DFT results

Cr2N (space group Pbcn) by r²SCAN -> V/N 10.4 Å3/atom; vs lab value: Cr2N (P-31m): volume = 9.97 Å³/atom (diffraction)
orthorhombic ScNiB₃ (space group Cmcm, orthorhombic) by r²SCAN -> V/N 9.2 Å3/atom
trigonal PtTi₄Te₈ (space group P3m1, trigonal) by r²SCAN -> V/N 27.0 Å3/atom
tetragonal Th₃ON₂Te₂ (space group P4̄m2, tetragonal) by r2SCAN+rVV10 -> V/N 22.1 Å3/atom
ScMgIr2 (space group Fm-3m) by r²SCAN -> V/N 15.7 Å3/atom
tetragonal MgMnHfO₄ (space group P4₁22, tetragonal) by r2SCAN+U -> V/N 12.1 Å3/atom
monoclinic Ir₂SiS₃ (space group Pc, monoclinic) by r2SCAN+rVV10 -> V/N 15.3 Å3/atom
cubic WN₂ (space group Fd3̄m, cubic) by r²SCAN -> V/N 25.7 Å3/atom; vs lab value: WN2 (R-3m): volume = 13.18 Å³/atom (diffraction)
orthorhombic Sc₇TiV₇O₂₈(CO₄) (space group Fmm2, orthorhombic) by r²SCAN -> V/N 11.3 Å3/atom
orthorhombic PtSiS (space group Pca2₁, orthorhombic) by PBEsol -> V/N 16.0 Å3/atom
orthorhombic ordered BeTe₀.₂₅Se₀.₇₅ (space group Pmn2₁, orthorhombic) by r²SCAN -> V/N 18.5 Å3/atom
LiGdCl4 (space group I41/a) by r²SCAN -> V/N 23.0 Å3/atom; vs lab value: volume = 22.91 Å³/atom (diffraction)
Mg2SnO4 (space group P4122) by r2SCAN+rVV10 -> V/N 11.4 Å3/atom
Ni7Ir2Al8Si2 (space group R-3m) by r²SCAN -> V/N 12.5 Å3/atom
Y5Ir3 (space group P4/ncc) by r²SCAN -> V/N 23.6 Å3/atom
cubic LaY₇N₈ (space group Fm3̄m, cubic) by r²SCAN -> V/N 15.2 Å3/atom
tetragonal Ca₅Si₂IF (space group I4/mcm, tetragonal) by r²SCAN -> V/N 27.3 Å3/atom
rhombohedral Zr₆TlAl₆C₉Sb₂ (space group R3̄m, rhombohedral), without spin polarization by r2SCAN+rVV10 -> V/N 14.6 Å3/atom
Pd4Cu4Al (space group I4/mmm) by r²SCAN -> V/N 13.3 Å3/atom
rhombohedral YBiTe₃ (space group R3̄, rhombohedral) by r2SCAN+rVV10 -> V/N 36.4 Å3/atom
Ti3Si21N32 (space group P-6) by HSE06 -> V/N 10.4 Å3/atom
tetragonal NaSrPd₄Si₄ (space group P4/mmm, tetragonal) by r²SCAN -> V/N 17.8 Å3/atom
cubic Mg₆TiO₈ (space group Fm3̄m, cubic) by r²SCAN -> V/N 10.0 Å3/atom
orthorhombic ScWB₃ (space group Cmcm, orthorhombic) by r²SCAN -> V/N 9.9 Å3/atom
rhombohedral GaHfSe₃ (space group R3̄, rhombohedral) by r2SCAN+rVV10 -> V/N 24.6 Å3/atom
Hf3TiGe7TcF32 (space group Cm) by r2SCAN+rVV10 -> V/N 14.9 Å3/atom
Ga2Nb3O8 (space group Cm) by r²SCAN -> V/N 14.9 Å3/atom
tetragonal Na₂TeO₂F₄ (space group P4₂/mnm, tetragonal) by r2SCAN+rVV10 -> V/N 13.7 Å3/atom
hexagonal NaCu₅S₃ (space group P6₃22, hexagonal) by r²SCAN -> V/N 16.1 Å3/atom
rhombohedral CaSnN₂ (space group R3̄m, rhombohedral) by HSE06 -> V/N 12.9 Å3/atom
triclinic Ag₂₃CdCAs₇S₃₂ (space group P1, triclinic) by r2SCANh -> V/N 22.1 Å3/atom
triclinic Ta₃Sb₅O₁₆ (space group P1̄, triclinic) by PBEsol -> V/N 13.5 Å3/atom